Sr3CaSc2Ag8Ge6 (Fmm2) was studied in DFT (r2SCAN), where its volume per atom equals 22.0 Å³/atom.
Within DFT-PBEsol, ZrTi3Ni4Ge4 (P-43m) is found to have a volume per atom of 15.1 Å³/atom.
TiPt2 (Immm) was studied in DFT (r2SCAN), where its volume per atom equals 15.2 Å³/atom.
Te (P3121) was studied in DFT-PBEsol, where its volume per atom equals 32.0 Å³/atom. When it is measured, the volume is 33.99 Å³/atom (diffraction).